Simulation summary

Compound & Symmetry & Functional & Remark & Formation enthalpy [eV/atom] & measured \\
\hline
KCuF₂ & I4̄2d, #122 & PET-MAD-S 1.6+D3(BJ) (machine-learned potential) & - & -2.0 & - \\
WTlOBr4 & C2/m & r2SCAN+rVV10 & - & -1.2 & - \\
BiSb3Se4Te2 & Cm & r2SCAN+D3(BJ) & - & -0.3 & - \\
ScGa₂AlN₄ & R3̄m, #166 & PET-MAD-S 1.6 (machine-learned potential) & - & -1.0 & - \\
ZrN & P-62m & HSE06 hybrid DFT & - & -1.5 & ZrN (Fm-3m): formation enthalpy -368.4 kJ/mol (298 K) \\
VZn₂Al & P4/mmm, #123 & PET-OMAD-S (machine-learned potential) & - & -0.2 & - \\
BaZn₂Sn & R3̄m, #166 & SevenNet-0 (machine-learned potential) & - & -0.3 & - \\
HfSn3SSe7 & P3m1 & PET-OMat-S+D3(BJ) (machine-learned potential) & - & -0.6 & - \\
HfZr3C2N2 & Pmmm & HSE06 hybrid DFT & doubtful: it includes the strain energy of another functional's geometry & -1.5 & - \\
Ta₃Co₃Rh₂ & Amm2, #38 & SevenNet-0 (machine-learned potential) & - & -0.3 & - \\
BeMg₃TeS₃ & Cm, #8 & DFT (PBEsol) & - & -1.1 & - \\
SrSi₂ & R3̄m, #166 & HSE06 hybrid DFT & doubtful: it includes the strain energy of another functional's geometry & -0.4 & SrSi2 (I41/amd): formation enthalpy -120.9 kJ/mol (298 K, Knudsen effusion mass spectrometry and weight loss) \\
YWN₃ & P2₁/m, #11 & DFT (PBEsol) & - & -1.1 & - \\
FeV₂S₆ & C2/m, #12 & rVV10 & - & -0.8 & - \\
PdPtH₆ & R3̄, #148 & DFT (PBEsol) & - & 0.0 & - \\
Ge₂W & I4/mmm, #139 & r2SCAN+rVV10 & - & 0.1 & - \\
MgBeSn₂P₂As₂ & P1, #1 & HSE06 hybrid DFT & - & -0.3 & - \\
Cs₂Na₂CdP₂ & R3̄m, #166 & optB88-vdW & - & -0.4 & - \\
VGaO2 & R-3m & HSE06 hybrid DFT & doubtful: the cells may be in different spin or electronic states, so their differences needn't come from the stated change & -1.7 & - \\
Sr₂TaNO₃ & Cmcm, #63 & MACE-MPA-0 (machine-learned potential) & - & -2.7 & - \\
Ba4Ge3O10 & I4/mmm & LAK & doubtful: it includes the strain energy of another functional's geometry & -2.4 & - \\
TaS2IBr & P-1 & r2SCAN+D3(BJ)-ATM & - & -1.0 & - \\
Mg₄STe₃ & P3m1, #156 & MS1 & - & -1.1 & - \\
WSeTe & Pm, #6 & HSE06+D3(BJ) & - & -0.4 & - \\